Simulation summary

## KLi2CeCl6 [R3, #146]
r2SCAN+U results
saturation magnetization: 0.046 T

## InVO(PO4) [P-1, #2]
r2SCAN+U results
electric field gradient V_zz at In: -20.4 ×10²¹ V/m²
EFG asymmetry parameter η at the In site: 0.65
modulus of the indium nuclear quadrupole coupling e²Qq/h: 381 MHz
highest pure quadrupole resonance frequency of indium: 61.3 MHz
electric field gradient V_zz at V: -8.31 ×10²¹ V/m²
EFG asymmetry parameter η at the V site: 0.09

## Y3Hf3CoTe2 [P-62m]
DFT-r2SCAN results
ρλ figure of merit along the worst transport axis: 57.4 ×10⁻¹⁶ Ω m²

## V4O7F5 [P1, #1]
r2SCAN+U results
average net Bader charge per V atom: 2.38 e
average net Bader charge per O atom: -0.87 e
average net Bader charge per F atom: -0.69 e

## AgCu2F6 [P21/c]
r2SCAN+U results
theoretical VBM–CBM gap: 1.2 eV

## TiPd4Au4 [I4/mmm]
DFT-r2SCAN results
remark: metallic, and in good metals electrons carry most of the heat
K/μ: 3.30
P-wave velocity V_P: 4.06 km s⁻¹
transverse elastic wave velocity v_t: 1.88 km s⁻¹
mean acoustic wave velocity: 2.12 km s⁻¹
θ_D: 251 K
lower limit of lattice thermal conductivity: 0.69 W/m·K

## FeTa4S8 [P63/mmc]
DFT-HSE06 results
theoretical VBM–CBM gap: 0.0 eV

## CrTi2V3(PO4)6 [P1]
r2SCAN+U results
3d-projected electron count per Cr site in the occupied bands: 4.0
occupied Cr 3d band center relative to the valence band maximum: -3.28 eV
3d-projected electron count per Ti site in the occupied bands: 2.0
occupied Ti 3d band center relative to the valence band maximum: -3.24 eV
3d-projected electron count per V site in the occupied bands: 3.1
occupied V 3d band center relative to the valence band maximum: -2.42 eV

## (CS2)(S12) [R-3m]
r2SCAN+rVV10 shifted to the HSE06 gap results
absorption threshold for vertical transitions at α = 1 μm⁻¹: 3.50 eV
theoretical energy difference ΔE (absorption onset minus band gap): 0.16 eV
absorption threshold for vertical transitions at α = 10 μm⁻¹: 3.55 eV
direct-transition absorption coefficient α(589 nm): 0.00 per μm
limiting efficiency of a 0.5-micrometre-thick solar cell based on the direct absorption spectrum: 1.2 %

## K3La2InS6 [C2/m, #12]
r2SCAN+rVV10 results
electron effective mass along [100]: 0.55 mₑ
electron effective mass along b: 0.57 mₑ
effective mass of electrons along the ab-plane normal: 15 mₑ

## copper(I) tetraiodomercurate(II) [P-42m, #111]
r2SCAN+rVV10 results
theoretical VBM–CBM gap: 0.6 eV
lab value: Cu2HgI4 (I-42m): band gap = 1.96 eV (film, optical measurement)

## C12H16FNO4 [P-1, #2]
r2SCAN+rVV10 results
elastic constant C11: 21.1 GPa
elastic constant C12: 11.3 GPa
elastic constant C13: 12.5 GPa
elastic constant C22: 20.3 GPa
elastic constant C23: 9.4 GPa
elastic constant C33: 25.8 GPa